{"compound": "strontium titanium iron oxide (Sr2TiFeO6)", "space_group": "Fm-3m", "system": "+3% strain applied along the [110] axis", "method": "DFT (PBEsol)", "remark": "doubtful", "N(E) within ~0.2 eV of E_F [states/eV per atom]": 0.327, "spin polarisation in the vicinity of the Fermi level [%]": -97.19, "highest spin moment of any atom [Bohr magnetons]": 1.560, "E_strain [meV per atom]": 8.554, "σ_uniaxial (tensile > 0) [GPa]": 8.194}
{"compound": "FeI2", "space_group": "P-3m1", "experimental value": "ordered moment = 3.7 μB (for Fe)", "method": "r2SCAN+rVV10", "N(E) within ~0.2 eV of E_F [states/eV per atom]": 0.887, "mean Fermi velocity ⟨v_F⟩ [10⁵ m/s]": 1.407, "spin polarisation in the vicinity of the Fermi level [%]": -100, "highest spin moment of any atom [Bohr magnetons]": 3.505}
{"compound": "intermetallic MnFe2Ni3", "space_group": "P2/m", "method": "DFT (r2SCAN)", "N(E) within ~0.2 eV of E_F [states/eV per atom]": 0.582, "spin polarisation in the vicinity of the Fermi level [%]": -50.10, "highest spin moment of any atom [Bohr magnetons]": 3.439}
{"compound": "CsCl-type lithium auride", "system": "[001]–[110] shear strain: +2.4%", "method": "RPBE", "N(E) within ~0.2 eV of E_F [states/eV per atom]": 0.230, "mean Fermi velocity ⟨v_F⟩ [10⁵ m/s]": 11.35, "E_strain [meV per atom]": 0.994, "τ [GPa]": 0.876}
{"compound": "NiAs-type TiSb", "space_group": "P63/mmc", "method": "SCAN", "N(E) within ~0.2 eV of E_F [states/eV per atom]": 0.822, "mean Fermi velocity ⟨v_F⟩ [10⁵ m/s]": 2.739}
{"compound": "SnSiGe2", "space_group": "R3m", "system": "+1.6% uniaxial strain along [0001]", "method": "revTPSS", "N(E) within ~0.2 eV of E_F [states/eV per atom]": 0.061, "E_strain [meV per atom]": 2.327, "σ_uniaxial (tensile > 0) [GPa]": 1.817}
{"compound": "lanthanum iron aluminum oxide (La2FeAlO6)", "space_group": "P4/mmm", "method": "DFT (r2SCAN)", "N(E) within ~0.2 eV of E_F [states/eV per atom]": 0.068, "spin polarisation in the vicinity of the Fermi level [%]": -22.26}
{"compound": "cadmium hydride (CdH2)", "space_group": "Fm-3m", "method": "DFT (PBE)", "N(E) within ~0.2 eV of E_F [states/eV per atom]": 0.293, "mean Fermi velocity ⟨v_F⟩ [10⁵ m/s]": 5.500}
{"compound": "VFeBr6", "system": "sheet", "method": "DFT (PBEsol)", "remark": "not the ground state", "N(E) within ~0.2 eV of E_F [states/eV per atom]": 1.480, "spin polarisation in the vicinity of the Fermi level [%]": 12.86, "highest spin moment of any atom [Bohr magnetons]": 3.572}
{"compound": "intermetallic NbMo2", "space_group": "P-3m1", "system": "biaxial ε_∥ = +3.6%, (0001) plane", "method": "WC", "N(E) within ~0.2 eV of E_F [states/eV per atom]": 0.585, "mean Fermi velocity ⟨v_F⟩ [10⁵ m/s]": 7.176}
{"compound": "NiAs-type platinum monobismuthide", "space_group": "P6_3/mmc", "method": "DFT (r2SCAN)", "N(E) within ~0.2 eV of E_F [states/eV per atom]": 0.439, "mean Fermi velocity ⟨v_F⟩ [10⁵ m/s]": 9.509}
{"compound": "TiSTe", "system": "ultrathin sheet", "method": "DFT (PBE)", "remark": "doubtful", "N(E) within ~0.2 eV of E_F [states/eV per atom]": 0.359}
{"compound": "palladium aluminum silicide (Pd2AlSi2)", "space_group": "P-3m1", "method": "PW91", "N(E) within ~0.2 eV of E_F [states/eV per atom]": 0.417}
{"compound": "BiGaO2Te", "space_group": "I4mm", "method": "AM05", "N(E) within ~0.2 eV of E_F [states/eV per atom]": 0.189}
{"compound": "intermetallic Ir4Cd", "space_group": "R-3m", "system": "biaxial ε_∥ = +0.75%, (0001) plane", "method": "LAK", "N(E) within ~0.2 eV of E_F [states/eV per atom]": 0.867}
{"compound": "CdSnSeTe", "space_group": "P4/mmm", "system": "in the SnGeSeTe lattice", "method": "DFT (r2SCAN)", "N(E) within ~0.2 eV of E_F [states/eV per atom]": 0.178, "mean Fermi velocity ⟨v_F⟩ [10⁵ m/s]": 7.602}
{"compound": "Au2PbPBi", "space_group": "Amm2", "method": "DFT (PBEsol)", "N(E) within ~0.2 eV of E_F [states/eV per atom]": 0.416}
{"compound": "intermetallic Fe7Ru", "space_group": "P-6m2", "system": "16 GPa", "method": "optB88-vdW", "N(E) within ~0.2 eV of E_F [states/eV per atom]": 1.101}
{"compound": "hafnium niobium oxide (HfNb2O6)", "space_group": "C2", "system": "in the HfTi2O6 lattice", "method": "DFT (PBE)", "N(E) within ~0.2 eV of E_F [states/eV per atom]": 0.621}
{"compound": "ordered PtNiGe0.5Si1.5", "space_group": "Pm", "system": "(010) biaxial strain, ε_∥ = -2.4%, ε_⊥ = 0", "method": "DFT (PBE)", "N(E) within ~0.2 eV of E_F [states/eV per atom]": 0.251}
{"compound": "rubidium manganese telluride (RbMnTe2)", "space_group": "I-4m2", "system": "biaxial ε_∥ = -1.5%, (001) plane", "method": "DFT (LDA)", "N(E) within ~0.2 eV of E_F [states/eV per atom]": 0.402, "mean Fermi velocity ⟨v_F⟩ [10⁵ m/s]": 3.957, "spin polarisation in the vicinity of the Fermi level [%]": 96.98, "highest spin moment of any atom [Bohr magnetons]": 3.941, "mean in-plane stress (negative in compression) [GPa]": -0.220}
{"compound": "ordered SnS1.5Te0.5", "system": "ultrathin sheet, in the W2S3Te lattice", "method": "WC", "remark": "doubtful: the cells may differ in a second way, such as a distortion that only some of them made, so their differences needn't come from the stated change", "N(E) within ~0.2 eV of E_F [states/eV per atom]": 0.368}
{"compound": "Pb2LuAsS6", "space_group": "P4/mmm", "method": "DFT (r2SCAN)", "N(E) within ~0.2 eV of E_F [states/eV per atom]": 0.697}
{"compound": "ordered Na0.5Li0.5TiO2", "space_group": "C2/m", "system": "biaxial ε_∥ = -1%, (001) plane", "method": "DFT (PBEsol)", "N(E) within ~0.2 eV of E_F [states/eV per atom]": 0.440, "E_strain [meV per atom]": 2.064, "mean in-plane stress (negative in compression) [GPa]": -3.132}
{"compound": "CaSbBr", "space_group": "Fdd2", "method": "AM05", "N(E) within ~0.2 eV of E_F [states/eV per atom]": 0.361}
{"compound": "ZnPbSTe", "space_group": "P4/mmm", "method": "SCAN", "N(E) within ~0.2 eV of E_F [states/eV per atom]": 0.313, "mean Fermi velocity ⟨v_F⟩ [10⁵ m/s]": 5.600}
{"compound": "tantalum diselenide (TaSe2)", "system": "ultrathin sheet, uniaxially strained by +1.5% along a shortest lattice vector", "method": "DFT (r2SCAN)", "N(E) within ~0.2 eV of E_F [states/eV per atom]": 0.772, "E_strain [meV per atom]": 2.235, "uniaxial membrane stress (negative in compression) [N/m]": 1.342}
{"compound": "K2TaBiO6", "space_group": "P4/mmm", "method": "DFT (LDA)", "remark": "doubtful", "N(E) within ~0.2 eV of E_F [states/eV per atom]": 0.215}
{"compound": "nickel germanide (NiGe)", "space_group": "P6_3/mmc", "method": "DFT (LDA)", "N(E) within ~0.2 eV of E_F [states/eV per atom]": 0.453, "mean Fermi velocity ⟨v_F⟩ [10⁵ m/s]": 7.164, "ΔE relative to Pm-3m [meV per atom]": -241.5}
{"compound": "Cu2SeBr2", "space_group": "Pmmm", "method": "DFT (LDA)", "N(E) within ~0.2 eV of E_F [states/eV per atom]": 0.869}
{"compound": "scandium nickel tin sulfide (Sc2Ni2SnS)", "space_group": "R3m", "system": "(0001) biaxial strain, ε_∥ = +2%, ε_⊥ = 0", "method": "DFT (LDA)", "remark": "doubtful", "N(E) within ~0.2 eV of E_F [states/eV per atom]": 0.138}
{"compound": "intermetallic W2IrPt", "space_group": "Pmm2", "method": "DFT (r2SCAN)", "N(E) within ~0.2 eV of E_F [states/eV per atom]": 0.450, "mean Fermi velocity ⟨v_F⟩ [10⁵ m/s]": 5.825}